crystal, symmetry, system, experimental value, method, remark, result
RbGaBrCl₂, No. 1, -, -, DFT (r2SCAN), -, "maximum phonon frequency at Γ (simulation cell) 359.9 cm^-1; E_mix (ref. RbGaCl₃ and RbGaBr₃, both C2/m) 0.875 meV/atom"
FrFeF₆, No. 148, -, -, DFT (r2SCAN), doubtful, conduction-band effective mass 6.42 m_e
CuIn2AsS2, I-4m2, -, -, PET-OMAD-S (machine-learned potential), -, volume 23.1 Å³/atom
BaScSiF, No. 129, "(100) biaxial strain, ε = +0.75%", -, hybrid DFT (HSE06), "doubtful: the k-points may have missed a band edge, or a crossing of bands", calculated band gap 1.39 eV
YZnSi, No. 109, -, -, DFT (r2SCAN), -, "electronic density of states near the Fermi level (within about 0.2 eV) 0.381 states/eV per atom; Drude ħω_p (rms average over x, y and z) 4.198 eV; in-plane Drude plasma frequency 4.211 eV; Drude ħω_p (c-axis component) 4.172 eV; ρ_0λ averaged over transport directions 17.05 10⁻¹⁶ Ω m²; ρλ perpendicular to the c-axis 16.85 10⁻¹⁶ Ω m²"
Mg₃ZrTi₂N₆, No. 12, -, -, DFT-PBEsol, -, formation enthalpy -1.45 eV per atom
Zn₄SSe₃, No. 156, "(0001) biaxial strain, ε = -0.5%", -, GW (G0W0@HSE06), -, calculated direct band gap 3.050 eV
Ca₂RuIrGaSi, No. 25, applied [010]–[100] shear of +4.5%, -, DFT (r2SCAN), -, electronic density of states near the Fermi level (within about 0.2 eV) 0.272 states/eV per atom; total energy per atom referenced to zero strain 9.983 meV/atom; stress in shear 3.451 GPa
AuAsS₂, No. 8, cell parameters taken from AuPS₂, -, r2SCAN+D3(BJ), doubtful: the gap is so narrow that the bands may be crossed or inverted, calculated band gap 0.07 eV
TbCo2Si2, I4/mmm, -, -, DFT-PBEsol, -, electronic density of states near the Fermi level (within about 0.4 eV) 1.722 states/eV per atom; spin polarization near the Fermi level -61.85 %; maximum phonon frequency at Γ (simulation cell) 417.3 cm^-1; largest local spin magnetic moment μ_spin 5.961 Bohr magnetons
Sc₃AlN₄, No. 59, -, -, DFT (r2SCAN), -, lowest optical phonon frequency at Γ (imaginary shown as negative) -99.19 cm^-1
Er₃InO, No. 221, -, -, DFT (r2SCAN), -, volume 21.5 Å³/atom
thallium bismuth telluride (TlBiTe₂), No. 160, -, -, DFT (r2SCAN), without LO-TO splitting, highest phonon wavenumber at q = 0 (without LO–TO splitting) 118 cm^-1
NbB4, Immm, on the lattice of CrB4, -, PET-OMat-S (machine-learned potential), without LO-TO splitting, highest phonon wavenumber at q = 0 (without LO–TO splitting) 1091 cm^-1
Nb₄N₅, No. 87, under uniaxial strain of +0.75% in the [100] direction, unstrained Nb4N5 (I4/m): volume = 11.28 Å³/atom (diffraction), DFT (r2SCAN), -, volume 11.3 Å³/atom
Fr₂AsIBr₄, No. 107, -, -, DFT-PBEsol, -, "lowest optical phonon frequency at Γ (imaginary shown as negative) 26.60 cm^-1; mean electronic dielectric constant ε_∞ 3.781; n_avg (long-wavelength limit, mean over directions) 1.944; double refraction (n_e − n_o) -0.135"
AgScGeS₄, No. 82, -, -, PET-OMAD-S (machine-learned potential), -, volume 24.2 Å³/atom
FeCo₄Zn₃, No. 123, -, -, DFT (r2SCAN), doubtful, volume 11.7 Å³/atom
AuCd-type MoPt, -, "(010) biaxial strain, ε = -1.6%", -, DFT (LDA), -, electronic density of states near the Fermi level (within about 0.2 eV) 0.776 states/eV per atom; average Fermi velocity 3.506 10⁵ m/s
Mg5S4Te, R3m, -, -, DFT-PBEsol, without LO-TO splitting, highest phonon wavenumber at q = 0 (without LO–TO splitting) 394 cm^-1
MgZn₃Se₃Te, No. 156, "(112̄0) biaxial strain, ε = +1%", -, hybrid DFT (HSE06), -, calculated direct band gap 1.401 eV; total energy per atom referenced to zero strain 1.529 meV/atom; mean in-plane stress σ_∥ (positive = tensile) 0.962 GPa
CaCu₂Si₂N, No. 139, -, -, MACE-MPA-0 (machine-learned potential), -, G_H 35.51 GPa; modulus of elasticity (Hill average) 95.61 GPa; c11 123.0 GPa; c12 63.49 GPa; c13 99.13 GPa; c33 260.9 GPa
SnGe₃C₂, No. 156, -, -, DFT-PBEsol, -, lowest optical phonon frequency at Γ (imaginary shown as negative) 66.01 cm^-1
BaLaCu₂Sn₂, No. 164, -, -, DFT (r2SCAN), -, "electronic density of states near the Fermi level (within about 0.2 eV) 0.656 states/eV per atom; Drude ħω_p (rms average over x, y and z) 2.730 eV; in-plane Drude plasma frequency 2.968 eV; Drude ħω_p (c-axis component) 2.177 eV; ρ_0λ averaged over transport directions 27.42 10⁻¹⁶ Ω m²; ρλ perpendicular to the c-axis 24.40 10⁻¹⁶ Ω m²"